Simulation summary

| compound | space group | case | theory | remark | result | measured |
|---|---|---|---|---|---|---|
| LuCoC | P42/mmc, No. 131 | double counting: fixed, bands: pbesol, kelvin: 600 | PBEsol+DMFT at 600 K with a fixed double counting, paramagnetic | - | DMFT bandgap Eg in the PM phase 0.0 eV; DFT+DMFT mass enhancement factor 1.94; DMFT Sommerfeld coefficient Cel/T per formula unit 11.4 mJ/(mol K²); largest long-lived local moment along one axis in paramagnetic DMFT 0.54 Bohr magnetons; largest instantaneous local magnetic moment along one axis from DMFT 1.52 Bohr magnetons | - |
| Mn4VO5 | I4/m, No. 87 | start: r²SCAN+U | G0W0@r2SCAN+U | - | G0W0(r2SCAN+U) quasiparticle gap 1.59 eV; smallest direct QP gap between same-spin bands from one-shot GW on r2SCAN+U 1.78 eV; conduction-band-edge exchange splitting Δex (G₀W₀/r²SCAN+U) 0.00 eV; energy separation between the spin-up and spin-down VBMs in one-shot GW starting from r2SCAN+U 0.00 eV | - |
| Al2ZrO5 | Pbam, No. 55 | - | r2SCAN | - | G 124 GPa; E-modulus 311 GPa | - |
| Fe5Si3 | Pbam, No. 55 | (201) surface | r2SCAN | - | vacuum work function 4.72 eV | - |
| Cr2V3N3 | I4/mmm | - | r2SCAN | - | E_f -0.94 eV per atom | - |
| Ag2Cu2O(SeO4) | P4/mbm, No. 127 | - | r2SCAN+rVV10 | - | net spin moment 0.00 μB per atom | - |
| Na2Cd2OTe2 | P63/mmc, No. 194 | - | r2SCAN | - | net spin moment 0.00 μB per atom | - |
| CaBeMn3O8 | R-3m | (11-26) surface | r2SCAN | perhaps lowered by a distortion | surface energy per unit area 0.96 J m⁻² | - |
| LiSbS2 | P-3m1, No. 164 | - | r2SCAN+rVV10 | - | net spin moment 0.00 μB per atom | - |
| V5O8 | Cc | - | r2SCAN+U | - | net spin moment 0.69 μB per atom | - |
| GeSiH2 | P213 | (210) surface | r2SCAN | - | surface energy per unit area 0.53 J m⁻² | - |
| CaAgCoF6 | Pmmm, No. 47 | - | r2SCAN+U | - | volumetric mass density 3.79 g/cm^3; ΔE vs. competing phases 107 meV atom⁻¹ | - |
| Mn2BN | P63/mmc, No. 194 | - | r2SCAN | - | E_f -0.24 eV per atom | - |
| NiAl2GeO6 | R3, No. 146 | - | r2SCAN+U | the magnetic order is undecided | net spin moment 0.20 μB per atom | - |
| Sr3Al2P4 | C2/c, No. 15 | - | r2SCAN | - | G 33 GPa; E-modulus 83 GPa | - |
| Bi2VTe5 | Pm, No. 6 | - | r2SCAN+rVV10 | - | net spin moment 0.00 μB per atom | - |
| KFeO2 | Fdd2 | - | r2SCAN | - | G 24 GPa; E-modulus 62 GPa | - |
| FeInO3 | R32, No. 155 | - | r2SCAN | - | average volume per atom 11.4 Å3/atom | FeInO3 (P63/mmc): volume = 11.67 Å³/atom (296 K, diffraction) |
| NbV2O6 | P-1 | - | r2SCAN+U | - | volumetric mass density 4.34 g/cm^3; ΔE vs. competing phases 14 meV atom⁻¹ | - |
| RbBi3S5 | Pnma, No. 62 | - | HSE06 | - | calculated bandgap energy 2.00 eV | - |
| YCuNiS4 | Pnma, No. 62 | - | r2SCAN+rVV10 | - | volumetric mass density 4.22 g/cm^3; ΔE vs. competing phases 180 meV atom⁻¹; E_coh 4.62 eV per atom; N(EF) 0.09 per eV per atom | - |
| Sr3Y2Sb4 | C2/c, No. 15 | - | r2SCAN | - | E_f -1.32 eV per atom | - |
| Li3MnO4 (lithium manganate(V)) | Pnma, No. 62 | - | r2SCAN+U | - | net spin moment 0.00 μB per atom | - |
| Ru6W4O27 | C2/m, No. 12 | - | r2SCAN+U | the magnetic order is undecided | highest magnetic moment on any atom 0.98 Bohr magnetons; volume magnetization μ0M 0.04 T; magnitude of the spin polarization at the Fermi level 19 % | - |
| ScInS2 | P63/mmc | - | r2SCAN | - | G 31 GPa; E-modulus 77 GPa | - |
| SrPb2SnTeSe3 | Pmmm, No. 47 | - | r2SCAN+rVV10 | - | compression modulus 49 GPa | - |
| YFe4Al8 | I4/mmm, No. 139 | j: 0.6, double counting: fixed, bands: r2scan, kelvin: 600 | r2SCAN+DMFT at 600 K with J = 0.6 eV and a fixed double counting, paramagnetic | - | DMFT bandgap Eg in the PM phase 0.0 eV; largest long-lived local moment along one axis in paramagnetic DMFT 0.70 Bohr magnetons; largest instantaneous local magnetic moment along one axis from DMFT 1.74 Bohr magnetons | - |
| Be6SiC4 | P-4m2, No. 115 | - | r2SCAN | - | average volume per atom 7.4 Å3/atom | - |
| carbon dioxide-V | - | - | the RPA on the volume (on r2SCAN's orbitals) | - | RPA atomic volume 7.49 Å3/atom | CO2 (Pa-3): volume = 14.82 Å³/atom (150 K, diffraction) |
| MgCrSi | P4/nmm | - | PBEsol | - | net spin moment 0.00 μB per atom | - |
| BaFe2TiO6 | R3m, No. 160 | - | r2SCAN+U | - | E_f -2.52 eV per atom | - |
| AlC | R-3m, No. 166 | - | r2SCAN+rVV10 | - | calculated bandgap energy 0.00 eV | - |